Relaxed structures from a DFT study of Mo on Bi's site in Bi2Te3 (R-3m)

They can include metastable forms and reference structures, such as a clean host or a free molecule. Learned potentials proposed many of the starting structures, and made any amorphous part.

A periodic cell (Bi37MoTe57, atomic moments summing to 2.6 μB), relaxed in r2SCAN+rVV10:
95
Lattice="-4.3949 10.1496 -10.4599 -15.3822 3.8061 0 -4.3949 12.687 10.4599" pbc="T T T"
Bi -17.586 12.685 -8.416
Bi -13.191 12.696 -8.418
Bi -8.797 12.689 -8.419
Te -4.401 7.609 -6.703
Te -15.387 11.42 -6.7
Te -10.994 11.416 -6.706
Te -6.599 11.421 -6.703
Te -17.582 15.23 -6.703
Te -13.172 15.246 -6.701
Te -8.789 15.234 -6.705
Te -10.983 6.342 -3.764
Te -13.179 10.149 -3.763
Te -17.578 10.153 -3.757
Te -8.783 10.151 -3.754
Te -4.391 10.152 -3.767
Te -15.371 13.956 -3.754
Te -6.589 13.954 -3.753
Te -17.573 17.757 -3.754
Te -8.8 17.763 -3.763
Te -6.587 6.348 -3.75
Te -10.954 13.941 -3.741
Te -13.192 17.747 -3.739
Bi -13.185 5.07 -2.054
Bi -15.373 8.872 -2.05
Bi -8.791 5.076 -2.037
Bi -4.39 5.077 -2.043
Bi -10.984 8.878 -2.038
Bi -6.586 8.888 -2.043
Bi -17.571 12.691 -2.049
Bi -13.178 12.675 -2.019
Bi -8.789 12.691 -2.046
Bi -19.773 16.497 -2.045
Bi -15.368 16.497 -2.048
Bi -10.972 16.494 -2.014
Bi -6.599 16.504 -2.037
Bi -17.588 20.308 -2.043
Bi -13.189 20.308 -2.033
Bi -8.794 20.3 -2.049
Te -0.004 0.004 0.002
Te -10.989 3.806 0.001
Te -6.591 3.816 -0.003
Te -2.2 3.809 -0.005
Te -13.185 7.61 -0.005
Te -8.788 7.614 -0.005
Te -15.377 11.409 -0.015
Te -10.975 11.416 0
Te -13.192 15.221 -0.001
Te -8.795 15.211 0.008
Te -19.784 19.035 -0.006
Te -15.395 19.025 -0.006
Te -10.99 19.025 0.006
Te -21.982 22.835 0
Te -17.587 22.839 0
Te -13.196 22.833 0.006
Te -4.392 7.793 0.101
Te -6.438 11.329 0.107
Te -17.731 15.135 0.104
Mo -4.399 10.147 1.796
Bi -10.986 6.347 2.041
Bi -15.391 6.352 2.045
Bi -6.577 6.37 2.035
Bi -13.184 10.147 2.045
Bi -8.762 10.146 2.044
Bi -17.601 10.169 2.031
Bi -6.587 13.922 2.04
Bi -15.418 13.951 2.036
Bi -17.603 17.734 2.036
Bi -8.794 17.747 2.046
Bi -13.202 17.754 2.042
Bi -19.79 21.556 2.046
Bi -15.402 21.552 2.046
Bi -10.998 21.563 2.043
Bi -11.005 13.944 2.053
Te -6.354 9.018 3.518
Te -17.822 12.821 3.511
Te -19.781 16.211 3.514
Te -15.395 8.903 3.757
Te -10.972 8.88 3.762
Te -13.216 12.681 3.763
Te -8.791 12.684 3.763
Te -15.401 16.483 3.756
Te -11 16.49 3.762
Te -6.588 16.47 3.762
Te -17.603 20.277 3.763
Te -13.196 20.296 3.761
Te -15.403 11.424 6.693
Te -10.987 11.425 6.702
Te -6.6 11.414 6.697
Te -17.591 15.217 6.687
Te -13.188 15.222 6.702
Te -8.793 15.257 6.726
Te -19.783 19.007 6.691
Bi -15.394 13.96 8.412
Bi -11.001 13.961 8.436
Bi -6.585 13.951 8.43

A periodic cell (Bi19MoTe30, charge +3), relaxed in HSE06 with forces of up to 0.13 eV/Å left:
50
Lattice="-10.9873 3.8061 0 -2.1975 6.3435 -10.4599 -2.1975 -8.8809 -10.4599" pbc="T T T"
Te -4.413 -2.502 -20.866
Bi -8.76 -0.175 -18.993
Bi -13.164 -0.012 -18.847
Te -10.941 -1.253 -17.15
Te -13.209 2.532 -17.201
Te -6.608 -1.333 -17.148
Te -4.369 -2.454 -14.265
Te -13.174 -2.467 -14.215
Te -8.76 -2.495 -14.236
Te -10.945 1.276 -14.169
Te -6.562 1.307 -14.185
Te -13.169 5.104 -14.197
Te -8.776 5.111 -14.215
Bi -13.251 0.04 -12.56
Bi -10.931 3.876 -12.552
Bi -10.968 -3.795 -12.488
Bi -6.588 -3.773 -12.529
Bi -8.815 -0.015 -12.518
Bi -6.556 3.801 -12.536
Bi -13.16 7.573 -12.513
Bi -4.404 0.024 -12.437
Te -8.774 -5.076 -10.479
Te -10.987 -1.26 -10.444
Te -4.397 2.548 -10.443
Te -8.776 2.568 -10.41
Te -11.021 6.324 -10.43
Te -6.607 6.334 -10.407
Te -4.39 -4.799 -10.277
Te -6.339 -1.427 -10.265
Te -2.487 -1.397 -10.159
Bi -2.25 -6.5 -8.516
Bi -8.897 -2.436 -8.526
Bi -10.935 1.384 -8.487
Mo -4.357 -2.626 -8.371
Bi -6.631 1.236 -8.443
Bi -2.197 1.257 -8.378
Bi -4.397 4.992 -8.332
Bi -8.782 5.055 -8.328
Te -6.333 -3.675 -7.106
Te -2.446 -3.626 -6.983
Te -4.442 -0.318 -6.919
Te -8.847 -0.016 -6.723
Te -6.609 3.71 -6.646
Te -11.011 3.777 -6.639
Te -2.189 3.766 -6.641
Te -2.189 -1.2 -3.792
Te -8.778 2.578 -3.753
Te -4.383 2.566 -3.787
Bi -2.209 1.304 -2.1
Bi -6.604 1.339 -2.014

A periodic cell (Bi19MoTe30, charge +3), relaxed in HSE06 with forces of up to 0.16 eV/Å left:
50
Lattice="-10.9873 3.8061 0 -2.1975 6.3435 -10.4599 -2.1975 -8.8809 -10.4599" pbc="T T T"
Te -4.412 -2.502 -20.864
Bi -8.764 -0.18 -18.981
Bi -13.17 -0.016 -18.839
Te -13.207 2.531 -17.191
Te -10.947 -1.259 -17.14
Te -6.608 -1.325 -17.144
Te -4.372 -2.458 -14.268
Te -13.169 -2.475 -14.231
Te -8.759 -2.499 -14.229
Te -10.953 1.275 -14.17
Te -6.562 1.311 -14.206
Te -13.166 5.102 -14.2
Te -8.782 5.108 -14.235
Bi -13.258 0.039 -12.566
Bi -10.974 -3.799 -12.487
Bi -6.585 -3.78 -12.523
Bi -8.818 -0.01 -12.524
Bi -6.567 3.795 -12.547
Bi -10.924 3.877 -12.542
Bi -13.154 7.567 -12.513
Bi -4.405 0.024 -12.448
Te -8.774 -5.077 -10.482
Te -10.982 -1.256 -10.445
Te -4.399 2.545 -10.445
Te -8.772 2.572 -10.412
Te -11.024 6.328 -10.442
Te -6.601 6.34 -10.409
Te -4.388 -4.835 -10.287
Te -6.368 -1.402 -10.292
Te -2.454 -1.371 -10.192
Bi -2.248 -6.487 -8.5
Bi -8.898 -2.434 -8.516
Bi -10.941 1.376 -8.48
Mo -4.368 -2.623 -8.422
Bi -6.598 1.218 -8.414
Bi -2.219 1.248 -8.362
Bi -8.781 5.047 -8.327
Bi -4.395 4.989 -8.327
Te -6.349 -3.673 -7.077
Te -2.426 -3.61 -6.948
Te -4.432 -0.292 -6.851
Te -8.844 -0.015 -6.717
Te -6.607 3.723 -6.641
Te -11.013 3.781 -6.638
Te -2.195 3.774 -6.632
Te -2.189 -1.214 -3.812
Te -8.773 2.579 -3.757
Te -4.383 2.564 -3.797
Bi -2.207 1.292 -2.124
Bi -6.605 1.342 -2.016

A periodic cell (Bi19MoTe30, charge +1, net moment 2 μB), relaxed in HSE06 with forces of up to 0.20 eV/Å left:
50
Lattice="-10.9873 3.8061 0 -2.1975 6.3435 -10.4599 -2.1975 -8.8809 -10.4599" pbc="T T T"
Bi -13.172 -0.006 -18.851
Bi -8.749 -0.03 -18.895
Te -13.192 2.523 -17.177
Te -10.966 -1.266 -17.15
Te -6.59 -1.306 -17.142
Te -13.185 -2.498 -14.222
Te -8.76 -2.504 -14.226
Te -4.366 -2.481 -14.245
Te -6.579 1.312 -14.215
Te -13.17 5.111 -14.186
Te -8.818 5.099 -14.187
Te -10.967 1.276 -14.146
Bi -10.99 -3.788 -12.489
Bi -6.569 -3.792 -12.534
Bi -13.203 -0.006 -12.504
Bi -8.809 0.015 -12.53
Bi -4.406 0.012 -12.48
Bi -6.607 3.802 -12.488
Bi -10.972 3.874 -12.493
Bi -13.19 7.621 -12.503
Te -8.778 -5.074 -10.47
Te -10.977 -1.268 -10.47
Te -2.21 -8.86 -10.441
Te -8.782 2.547 -10.429
Te -4.406 2.535 -10.445
Te -11.001 6.343 -10.445
Te -6.598 6.347 -10.443
Te -4.394 -4.897 -10.34
Te -6.414 -1.386 -10.341
Te -2.352 -1.319 -10.307
Mo -4.395 -2.538 -8.624
Bi -2.207 -6.375 -8.456
Bi -8.753 -2.516 -8.408
Bi -6.607 1.219 -8.402
Bi -2.213 1.238 -8.385
Bi -11.032 1.281 -8.418
Bi -4.383 5.041 -8.369
Bi -8.782 5.062 -8.372
Te -6.34 -3.7 -6.985
Te -2.47 -3.687 -6.969
Te -4.412 -0.304 -6.895
Te -8.833 -0.04 -6.677
Te -6.6 3.729 -6.673
Te -11.01 3.761 -6.671
Te -2.199 3.776 -6.659
Te -2.202 -1.215 -3.774
Te -8.781 2.572 -3.756
Te -4.381 2.563 -3.789
Bi -2.219 1.282 -2.07
Bi -6.597 1.32 -2.013

A periodic cell (Bi19MoTe30, net moment 3 μB), relaxed in HSE06:
50
Lattice="-10.9873 3.8061 0 -2.1975 6.3435 -10.4599 -2.1975 -8.8809 -10.4599" pbc="T T T"
Bi -8.766 -0.01 -18.89
Bi -13.185 0.001 -18.849
Te -10.979 -1.271 -17.155
Te -13.197 2.525 -17.182
Te -6.6 -1.294 -17.147
Te -13.18 -2.496 -14.214
Te -8.76 -2.491 -14.223
Te -4.359 -2.486 -14.243
Te -6.57 1.321 -14.217
Te -13.16 5.119 -14.171
Te -8.817 5.094 -14.175
Te -10.965 1.281 -14.143
Bi -10.985 -3.791 -12.491
Bi -6.567 -3.783 -12.522
Bi -13.194 -0.005 -12.494
Bi -8.801 0.026 -12.532
Bi -4.398 0.014 -12.489
Bi -6.604 3.814 -12.47
Bi -10.965 3.871 -12.478
Bi -13.184 7.643 -12.474
Te -2.206 -8.871 -10.455
Te -8.785 -5.077 -10.475
Te -10.979 -1.262 -10.475
Te -4.407 -4.91 -10.364
Te -6.431 -1.374 -10.36
Te -8.789 2.549 -10.433
Te -4.405 2.53 -10.442
Te -10.995 6.342 -10.439
Te -6.595 6.337 -10.447
Te -2.347 -1.318 -10.322
Mo -4.392 -2.543 -8.675
Bi -2.211 -6.33 -8.435
Bi -8.748 -2.533 -8.42
Bi -6.597 1.213 -8.393
Bi -2.223 1.224 -8.381
Bi -11.042 1.266 -8.412
Bi -8.789 5.052 -8.382
Bi -4.392 5.053 -8.377
Te -6.348 -3.712 -7.002
Te -2.461 -3.703 -6.955
Te -4.418 -0.302 -6.9
Te -8.838 -0.055 -6.686
Te -6.603 3.737 -6.67
Te -11.014 3.758 -6.67
Te -2.215 3.767 -6.667
Te -2.185 -1.218 -3.754
Te -8.77 2.573 -3.753
Te -4.373 2.562 -3.777
Bi -2.208 1.266 -2.063
Bi -6.589 1.307 -2.016

A periodic cell (Bi19MoTe30, charge +2, net moment 1 μB), relaxed in HSE06:
50
Lattice="-10.9873 3.8061 0 -2.1975 6.3435 -10.4599 -2.1975 -8.8809 -10.4599" pbc="T T T"
Bi -8.743 -0.108 -18.928
Bi -13.161 0.005 -18.86
Te -10.952 -1.263 -17.156
Te -13.184 2.521 -17.159
Te -6.588 -1.313 -17.137
Te -4.365 -2.484 -14.255
Te -13.165 -2.48 -14.22
Te -8.768 -2.505 -14.223
Te -10.963 1.261 -14.184
Te -6.583 1.306 -14.223
Te -13.171 5.118 -14.208
Te -8.782 5.101 -14.232
Bi -10.933 3.877 -12.55
Bi -10.982 -3.796 -12.46
Bi -6.577 -3.786 -12.533
Bi -13.209 -0.007 -12.526
Bi -8.828 0.001 -12.524
Bi -4.415 0.03 -12.485
Bi -6.612 3.775 -12.499
Bi -13.19 7.617 -12.502
Te -8.778 -5.083 -10.479
Te -10.976 -1.258 -10.454
Te -11.021 6.328 -10.451
Te -2.209 -8.854 -10.435
Te -4.411 2.531 -10.446
Te -8.784 2.564 -10.438
Te -6.596 6.359 -10.428
Te -4.387 -4.87 -10.329
Te -6.416 -1.375 -10.335
Te -2.402 -1.337 -10.246
Mo -4.394 -2.527 -8.634
Bi -2.198 -6.377 -8.446
Bi -8.764 -2.498 -8.404
Bi -6.608 1.237 -8.401
Bi -2.224 1.248 -8.353
Bi -11.038 1.264 -8.385
Bi -8.791 5.033 -8.369
Bi -4.384 5.042 -8.367
Te -6.327 -3.704 -7.025
Te -2.454 -3.684 -6.939
Te -4.43 -0.294 -6.888
Te -8.831 -0.042 -6.66
Te -6.599 3.747 -6.658
Te -2.197 3.777 -6.653
Te -11.011 3.777 -6.646
Te -2.206 -1.214 -3.79
Te -8.785 2.581 -3.753
Te -4.392 2.564 -3.791
Bi -2.22 1.271 -2.09
Bi -6.611 1.343 -2.013

A periodic cell (Bi19MoTe30, charge -3), relaxed in HSE06:
50
Lattice="-10.9873 3.8061 0 -2.1975 6.3435 -10.4599 -2.1975 -8.8809 -10.4599" pbc="T T T"
Bi -13.202 -0.009 -18.878
Bi -8.781 -0.017 -18.888
Te -11.002 -1.277 -17.167
Te -6.596 -1.285 -17.173
Te -13.186 2.513 -17.144
Te -8.755 -2.451 -14.215
Te -4.366 -2.498 -14.207
Te -13.167 -2.443 -14.221
Te -6.556 1.317 -14.229
Te -8.873 5.047 -14.189
Te -13.151 5.119 -14.168
Te -10.947 1.255 -14.118
Bi -10.998 -3.766 -12.506
Bi -6.555 -3.809 -12.472
Bi -8.742 -0.001 -12.499
Bi -4.376 -0.001 -12.475
Bi -10.989 3.776 -12.453
Bi -13.238 7.662 -12.496
Bi -13.177 0.016 -12.419
Bi -6.666 3.796 -12.442
Te -8.802 -5.095 -10.488
Te -10.974 -1.248 -10.492
Te -4.425 2.54 -10.459
Te -6.596 6.324 -10.5
Te -8.808 2.563 -10.436
Te -11.022 6.372 -10.446
Te -4.425 -4.892 -10.346
Te -6.407 -1.389 -10.333
Te -2.413 -1.318 -10.245
Mo -4.394 -2.603 -8.547
Bi -2.147 -6.304 -8.353
Bi -8.742 -2.56 -8.394
Bi -11.041 1.239 -8.356
Bi -4.394 5.049 -8.419
Bi -8.814 5.055 -8.426
Bi -6.591 1.205 -8.331
Bi -2.249 1.248 -8.338
Te -6.302 -3.72 -7.045
Te -2.564 -3.653 -6.97
Te -4.434 -0.509 -6.971
Te -8.837 -0.075 -6.656
Te -11.037 3.765 -6.669
Te -6.605 3.754 -6.677
Te -2.249 3.779 -6.657
Te -2.245 -1.178 -3.765
Te -8.777 2.601 -3.778
Te -4.378 2.551 -3.758
Bi -6.665 1.256 -2.011
Bi -2.231 1.299 -2.039
Te -10.986 3.807 -0.033

A periodic cell (Bi19MoTe30, charge -3), relaxed in HSE06 with forces of up to 0.13 eV/Å left:
50
Lattice="-10.9873 3.8061 0 -2.1975 6.3435 -10.4599 -2.1975 -8.8809 -10.4599" pbc="T T T"
Bi -13.191 0.004 -18.877
Bi -8.768 -0.008 -18.898
Te -10.985 -1.26 -17.175
Te -6.599 -1.298 -17.163
Te -13.198 2.517 -17.158
Te -8.758 -2.455 -14.214
Te -4.359 -2.494 -14.214
Te -13.16 -2.448 -14.22
Te -6.557 1.319 -14.192
Te -13.147 5.139 -14.17
Te -10.92 1.271 -14.139
Te -8.881 5.031 -14.15
Bi -11.001 -3.768 -12.499
Bi -6.561 -3.821 -12.496
Bi -8.769 -0.002 -12.508
Bi -4.366 0.003 -12.493
Bi -13.221 7.663 -12.488
Bi -13.167 0.003 -12.448
Bi -11.007 3.784 -12.439
Bi -6.664 3.783 -12.421
Te -13.185 -5.055 -10.475
Te -8.793 -5.084 -10.482
Te -10.971 -1.252 -10.467
Te -6.602 6.343 -10.486
Te -4.407 -4.94 -10.402
Te -6.432 -1.373 -10.366
Te -4.406 2.541 -10.447
Te -8.806 2.551 -10.405
Te -11.041 6.358 -10.423
Te -2.402 -1.324 -10.266
Mo -4.424 -2.617 -8.623
Bi -2.172 -6.323 -8.375
Bi -8.75 -2.554 -8.389
Bi -4.389 5.045 -8.417
Bi -8.799 5.078 -8.421
Bi -6.584 1.203 -8.333
Bi -2.24 1.248 -8.336
Bi -11.045 1.277 -8.35
Te -6.335 -3.744 -7.007
Te -2.554 -3.68 -6.951
Te -4.45 -0.481 -6.911
Te -8.829 -0.055 -6.669
Te -11.01 3.78 -6.665
Te -6.612 3.759 -6.69
Te -2.231 3.769 -6.661
Te -2.234 -1.205 -3.756
Te -8.783 2.62 -3.775
Te -4.386 2.551 -3.768
Bi -2.242 1.257 -2.073
Bi -6.681 1.264 -2.008

A periodic cell (Bi19MoTe30, charge +3), relaxed in DD-RSH-CAM:
50
Lattice="-10.9873 3.8061 0 -2.1975 6.3435 -10.4599 -2.1975 -8.8809 -10.4599" pbc="T T T"
Te -4.416 -2.507 -20.869
Bi -8.762 -0.163 -18.98
Bi -13.167 -0.009 -18.839
Te -13.207 2.531 -17.172
Te -6.607 -1.328 -17.12
Te -10.943 -1.25 -17.122
Te -8.759 -2.495 -14.262
Te -4.367 -2.45 -14.296
Te -13.17 -2.467 -14.243
Te -10.946 1.276 -14.192
Te -6.562 1.308 -14.217
Te -13.169 5.104 -14.222
Te -8.773 5.117 -14.248
Bi -13.249 0.036 -12.568
Bi -10.932 3.874 -12.562
Bi -10.97 -3.794 -12.496
Bi -6.585 -3.776 -12.541
Bi -8.807 -0.015 -12.525
Bi -4.404 0.028 -12.45
Bi -6.557 3.805 -12.547
Bi -13.163 7.58 -12.523
Te -8.773 -5.076 -10.48
Te -10.987 -1.259 -10.447
Te -4.397 2.547 -10.442
Te -8.772 2.569 -10.408
Te -11.023 6.32 -10.428
Te -6.608 6.326 -10.412
Te -4.392 -4.805 -10.275
Te -6.345 -1.425 -10.266
Te -2.487 -1.389 -10.155
Bi -2.245 -6.483 -8.501
Bi -8.883 -2.447 -8.509
Bi -10.943 1.373 -8.472
Mo -4.362 -2.613 -8.374
Bi -6.63 1.234 -8.429
Bi -2.202 1.259 -8.359
Bi -4.399 5 -8.325
Bi -8.783 5.057 -8.318
Te -6.332 -3.684 -7.087
Te -2.455 -3.632 -6.969
Te -4.443 -0.33 -6.889
Te -8.85 -0.022 -6.692
Te -6.609 3.706 -6.619
Te -11.012 3.771 -6.608
Te -2.191 3.77 -6.61
Te -2.186 -1.202 -3.826
Te -8.776 2.58 -3.78
Te -4.38 2.565 -3.816
Bi -2.208 1.306 -2.104
Bi -6.602 1.333 -2.023

A periodic cell (Bi19MoTe30, charge +3), relaxed in DD-RSH-CAM with forces of up to 0.16 eV/Å left:
50
Lattice="-10.9873 3.8061 0 -2.1975 6.3435 -10.4599 -2.1975 -8.8809 -10.4599" pbc="T T T"
Bi -8.762 -0.107 -18.931
Bi -13.184 -0.015 -18.831
Te -10.954 -1.27 -17.114
Te -6.597 -1.308 -17.131
Te -13.199 2.517 -17.139
Te -13.166 -2.479 -14.268
Te -8.752 -2.499 -14.264
Te -4.358 -2.471 -14.3
Te -6.566 1.323 -14.287
Te -10.964 1.272 -14.209
Te -13.159 5.119 -14.226
Te -8.792 5.103 -14.249
Bi -6.577 -3.799 -12.553
Bi -13.229 0.018 -12.566
Bi -8.812 0.011 -12.551
Bi -10.977 -3.783 -12.493
Bi -4.405 0.052 -12.51
Bi -6.595 3.791 -12.528
Bi -10.94 3.879 -12.521
Bi -13.175 7.619 -12.495
Te -8.783 -5.072 -10.487
Te -11.013 6.328 -10.451
Te -2.198 -8.856 -10.433
Te -10.951 -1.222 -10.446
Te -4.414 2.515 -10.436
Te -8.773 2.565 -10.424
Te -6.594 6.34 -10.437
Te -4.391 -4.865 -10.319
Te -6.406 -1.387 -10.322
Te -2.393 -1.309 -10.243
Mo -4.404 -2.556 -8.579
Bi -2.214 -6.382 -8.457
Bi -8.808 -2.51 -8.43
Bi -6.598 1.194 -8.359
Bi -11.014 1.296 -8.396
Bi -4.39 5.018 -8.357
Bi -2.226 1.233 -8.318
Bi -8.784 5.026 -8.346
Te -6.358 -3.721 -7.006
Te -2.446 -3.683 -6.918
Te -4.42 -0.282 -6.801
Te -8.854 -0.056 -6.634
Te -6.604 3.736 -6.627
Te -11.01 3.779 -6.592
Te -2.206 3.793 -6.6
Te -2.191 -1.22 -3.824
Te -8.776 2.588 -3.777
Te -4.386 2.555 -3.831
Bi -2.218 1.271 -2.117
Bi -6.604 1.322 -2.021

A periodic cell (Bi19MoTe30, charge +1, net moment 2 μB), relaxed in DD-RSH-CAM:
50
Lattice="-10.9873 3.8061 0 -2.1975 6.3435 -10.4599 -2.1975 -8.8809 -10.4599" pbc="T T T"
Bi -8.753 -0.028 -18.879
Bi -13.172 0 -18.84
Te -10.971 -1.271 -17.114
Te -6.583 -1.303 -17.114
Te -13.182 2.52 -17.134
Te -13.18 -2.505 -14.252
Te -8.765 -2.501 -14.261
Te -4.364 -2.481 -14.274
Te -6.586 1.32 -14.255
Te -10.967 1.278 -14.191
Te -13.167 5.111 -14.218
Te -8.817 5.101 -14.217
Bi -10.991 -3.791 -12.496
Bi -6.575 -3.793 -12.545
Bi -13.193 -0.013 -12.523
Bi -8.811 0.015 -12.546
Bi -4.41 0.018 -12.498
Bi -6.614 3.801 -12.491
Bi -10.971 3.871 -12.496
Bi -13.198 7.626 -12.507
Te -8.777 -5.072 -10.468
Te -10.975 -1.265 -10.473
Te -2.21 -8.866 -10.448
Te -8.783 2.547 -10.432
Te -4.409 2.533 -10.443
Te -11.004 6.343 -10.444
Te -6.599 6.342 -10.447
Te -4.394 -4.903 -10.342
Te -6.42 -1.374 -10.344
Te -2.351 -1.318 -10.312
Mo -4.39 -2.54 -8.64
Bi -2.193 -6.358 -8.435
Bi -8.747 -2.518 -8.395
Bi -6.6 1.223 -8.382
Bi -2.222 1.234 -8.368
Bi -11.031 1.271 -8.403
Bi -4.382 5.047 -8.362
Bi -8.779 5.057 -8.364
Te -6.342 -3.704 -6.961
Te -2.455 -3.692 -6.932
Te -4.417 -0.302 -6.865
Te -8.83 -0.047 -6.638
Te -6.596 3.739 -6.634
Te -11.011 3.762 -6.64
Te -2.2 3.777 -6.63
Te -2.211 -1.215 -3.803
Te -8.782 2.574 -3.785
Te -4.387 2.562 -3.821
Bi -2.223 1.279 -2.08
Bi -6.599 1.32 -2.018

A periodic cell (Bi19MoTe30, net moment 3 μB), relaxed in DD-RSH-CAM:
50
Lattice="-10.9873 3.8061 0 -2.1975 6.3435 -10.4599 -2.1975 -8.8809 -10.4599" pbc="T T T"
Bi -8.768 -0.012 -18.882
Bi -13.187 0.001 -18.839
Te -13.199 2.523 -17.156
Te -10.98 -1.274 -17.126
Te -6.602 -1.297 -17.118
Te -8.756 -2.488 -14.251
Te -4.357 -2.482 -14.273
Te -13.177 -2.495 -14.242
Te -10.965 1.284 -14.167
Te -6.567 1.327 -14.248
Te -13.157 5.121 -14.196
Te -8.815 5.099 -14.203
Bi -10.983 -3.792 -12.502
Bi -6.566 -3.784 -12.533
Bi -13.193 -0.006 -12.506
Bi -8.797 0.027 -12.543
Bi -4.399 0.013 -12.499
Bi -6.603 3.814 -12.482
Bi -10.964 3.869 -12.487
Bi -13.184 7.643 -12.485
Te -2.207 -8.87 -10.455
Te -8.784 -5.075 -10.474
Te -10.976 -1.261 -10.475
Te -4.408 -4.912 -10.364
Te -6.433 -1.374 -10.361
Te -8.789 2.549 -10.431
Te -4.405 2.53 -10.442
Te -10.996 6.342 -10.438
Te -6.594 6.335 -10.446
Te -2.346 -1.317 -10.32
Mo -4.394 -2.542 -8.663
Bi -2.213 -6.33 -8.426
Bi -8.749 -2.532 -8.411
Bi -6.6 1.212 -8.383
Bi -2.223 1.226 -8.369
Bi -11.043 1.267 -8.401
Bi -8.79 5.053 -8.371
Bi -4.394 5.052 -8.367
Te -6.349 -3.716 -6.978
Te -2.465 -3.702 -6.928
Te -4.418 -0.304 -6.872
Te -8.842 -0.057 -6.655
Te -6.606 3.732 -6.641
Te -11.015 3.755 -6.639
Te -2.217 3.765 -6.638
Te -2.184 -1.22 -3.784
Te -8.767 2.575 -3.781
Te -4.371 2.563 -3.807
Bi -2.207 1.268 -2.074
Bi -6.587 1.306 -2.026

A periodic cell (Bi19MoTe30, charge +2, net moment 1 μB), relaxed in DD-RSH-CAM:
50
Lattice="-10.9873 3.8061 0 -2.1975 6.3435 -10.4599 -2.1975 -8.8809 -10.4599" pbc="T T T"
Te -4.407 -2.522 -20.903
Bi -8.751 -0.081 -18.91
Bi -13.174 0.001 -18.843
Te -10.959 -1.258 -17.12
Te -6.593 -1.3 -17.111
Te -13.192 2.52 -17.131
Te -8.764 -2.504 -14.254
Te -4.361 -2.482 -14.286
Te -6.579 1.308 -14.253
Te -8.778 5.101 -14.258
Te -13.164 -2.484 -14.245
Te -10.955 1.258 -14.212
Te -13.171 5.115 -14.233
Bi -10.94 3.876 -12.553
Bi -10.983 -3.794 -12.477
Bi -6.575 -3.793 -12.547
Bi -13.199 0.001 -12.532
Bi -8.81 0.001 -12.536
Bi -4.411 0.03 -12.499
Bi -6.605 3.787 -12.504
Bi -13.194 7.624 -12.508
Te -8.78 -5.084 -10.477
Te -10.975 -1.258 -10.459
Te -4.413 2.527 -10.442
Te -8.782 2.563 -10.438
Te -11.014 6.325 -10.45
Te -6.596 6.341 -10.441
Te -4.389 -4.879 -10.338
Te -6.427 -1.372 -10.342
Te -2.38 -1.308 -10.261
Mo -4.395 -2.527 -8.634
Bi -2.2 -6.366 -8.44
Bi -8.759 -2.514 -8.39
Bi -6.606 1.23 -8.383
Bi -11.041 1.263 -8.387
Bi -8.79 5.035 -8.36
Bi -4.39 5.049 -8.357
Bi -2.228 1.25 -8.336
Te -6.338 -3.718 -6.989
Te -2.459 -3.692 -6.921
Te -4.43 -0.295 -6.85
Te -8.842 -0.047 -6.633
Te -6.601 3.747 -6.629
Te -11.015 3.774 -6.614
Te -2.208 3.79 -6.613
Te -2.198 -1.215 -3.817
Te -8.781 2.578 -3.779
Te -4.387 2.559 -3.821
Bi -2.222 1.271 -2.088
Bi -6.601 1.331 -2.022

A periodic cell (Bi19MoTe30, charge -3), relaxed in DD-RSH-CAM:
50
Lattice="-10.9873 3.8061 0 -2.1975 6.3435 -10.4599 -2.1975 -8.8809 -10.4599" pbc="T T T"
Bi -13.206 -0.01 -18.867
Bi -8.784 -0.023 -18.883
Te -11.002 -1.279 -17.139
Te -6.597 -1.288 -17.143
Te -13.19 2.508 -17.118
Te -13.164 -2.436 -14.255
Te -6.547 1.326 -14.26
Te -4.365 -2.496 -14.241
Te -8.748 -2.443 -14.245
Te -8.872 5.049 -14.218
Te -13.149 5.123 -14.192
Te -10.946 1.257 -14.143
Bi -10.995 -3.765 -12.52
Bi -6.558 -3.811 -12.486
Bi -8.735 0.003 -12.507
Bi -4.378 -0.002 -12.486
Bi -10.99 3.774 -12.461
Bi -6.662 3.8 -12.457
Bi -13.237 7.661 -12.509
Bi -13.176 0.021 -12.433
Te -8.804 -5.094 -10.488
Te -10.967 -1.25 -10.493
Te -4.427 2.538 -10.456
Te -6.595 6.325 -10.496
Te -8.807 2.557 -10.426
Te -11.031 6.368 -10.439
Te -4.424 -4.89 -10.341
Te -6.405 -1.393 -10.33
Te -2.415 -1.318 -10.235
Mo -4.393 -2.605 -8.536
Bi -8.746 -2.561 -8.385
Bi -4.395 5.048 -8.407
Bi -8.817 5.056 -8.411
Bi -2.148 -6.307 -8.349
Bi -11.039 1.242 -8.348
Bi -6.595 1.206 -8.323
Bi -2.251 1.252 -8.326
Te -6.299 -3.725 -7.031
Te -2.566 -3.655 -6.951
Te -4.437 -0.513 -6.95
Te -8.841 -0.08 -6.623
Te -6.607 3.747 -6.646
Te -11.041 3.762 -6.635
Te -2.253 3.772 -6.623
Te -2.248 -1.174 -3.795
Te -4.377 2.549 -3.787
Te -8.773 2.605 -3.808
Bi -6.662 1.255 -2.024
Bi -2.224 1.305 -2.046
Te -10.986 3.812 -0.032
